PBEsol predicts that Li₄SrSb₂ (R-3m) has a harmonic average of the effective mass of holes over crystal directions of 0.288 mₑ, a GH of 26.92 GPa, a polycrystalline Young's modulus (Hill) of 63.17 GPa, a second-order elastic constant C11 of 80.06 GPa and a second-order elastic constant C12 of 13.24 GPa.
AM05+SOC predicts that TiPtCu₂ (P4/mmm) (on the lattice of HfPtCu2) has an electronic density of states near the Fermi level (within about 0.2 eV) of 1.345 states/eV per atom, a largest local magnetic moment (spin contribution) of 0.364 μB and a maximum absolute local orbital moment of 0.013 μB.
r2SCAN gives Sc4GeO8 (C2/m) (remark: without LO-TO splitting) a highest Γ-point phonon frequency of 718 cm⁻¹.
r2SCAN gives thortveitite-type In2Ge2O7 (C2/m) (+1.2% shear strain between [100] and [010]) (remark: without LO-TO splitting) a highest Γ-point phonon frequency of 1020 cm⁻¹.
r2SCAN gives SrCaGe₂Se₄ (P2/m) (+1.2% biaxial strain in the (001) plane) (remark: without LO-TO splitting) a highest Γ-point phonon frequency of 202 cm⁻¹.
LDA predicts that calcium telluride (CaTe) (P6₃/mmc) (at 1.5 GPa, started as wurtzite) (remark: doubtful: it includes the strain energy of another functional's geometry) has a relative enthalpy ΔH (vs. NiAs-type) of 193.0 meV per atom.
PET-OMAD-S (machine-learned potential) gives CdZn3O4 (P-43m) a lowest zone-centre optic mode frequency (negative when imaginary) of 96.94 cm⁻¹, a lattice thermal conductivity at 300 K, averaged over x, y and z of 16.41 W/(m·K) and a directionally averaged lattice thermal conductivity at 300 K without isotope scattering of 17.54 W/(m·K).
PBEsol predicts that CdZn₃S₃Te (Cm) (+3% uniaxial strain along [100]) has a total energy per atom referenced to zero strain of 4.255 meV per atom and a uniaxial stress (tension positive) of 2.035 GPa.
PET-OMAD-S+D3(BJ) (machine-learned potential) predicts that CuInSe2 (P-4m2) (+1.5% biaxial strain in the (001) plane) has a volume of 23 A^3/atom. As measured, unstrained CuInSe2 (I-42d) has a volume of 24.24 Å³/atom (diffraction).
r2SCAN gives CaGe (Cmcm) (+3% biaxial strain in the (001) plane, other dimensions held) an average distance from each atom to its closest neighbor of 2.883 Å, a shortest center-to-vertex distance in the Ge coordination polyhedron of 2.605 Å and a maximum first-shell bond length around germanium of 2.605 Å.
r2SCAN gives V₅Pd (Cmmm) (on the lattice of Nb5Pd) (remark: doubtful) an electronic density of states near the Fermi level (within about 0.2 eV) of 1.623 states/eV per atom, a spin polarization around the Fermi energy of -4.40 % and a largest local magnetic moment (spin contribution) of 2.111 μB.
r2SCAN gives Ti₂MoGe₂Si₄ (C222) an electron-phonon coupling constant λ of 0.258 and an electron mean free path (EMFP) at 300 K of 12.53 nm.